DFT results

Task: estimate the DFT-PBEsol result for MgY2Se4 (C2).
Answer: V/N 31.9 Å^3/atom

In the lab, unstrained AgGaS2 (I-42d) shows a volume of 21.15 Å³/atom (diffraction).
Q: What does DFT (LDA) give for silver thiogallate (AgGaS2) (P3m1) (-1.5% [11-20] uniaxial strain)?
A: The V/N is 17.7 Å^3/atom.

In experiments on unstrained Au3In (Pmmn), the volume is 17.98 Å³/atom (diffraction).
Task: estimate the DFT-r2SCAN result for ε-Au3In ((001)-plane biaxial strain: +2.25%).
Answer: V/N 18.6 Å^3/atom

Task: estimate the MACE-MPA-0 (machine-learned potential) result for BaTa7O9 (P4/mmm).
Answer: V/N 13.2 Å^3/atom

Task: estimate the DFT-PBEsol result for Mg4GaSn5 (P4/mmm).
Answer: V/N 23.1 Å^3/atom

Q: What does MACE-MPA-0 (machine-learned potential) give for MnPt2Ni5 (Cmmm)?
A: The V/N is 12.6 Å^3/atom.

Task: estimate the DFT (LDA) result for In2AlAs3 (Imm2).
Answer: V/N 25.5 Å^3/atom

Task: estimate the PET-OMat-S (machine-learned potential) result for Yb4SiSe3 (Cmmm).
Answer: V/N 23.0 Å^3/atom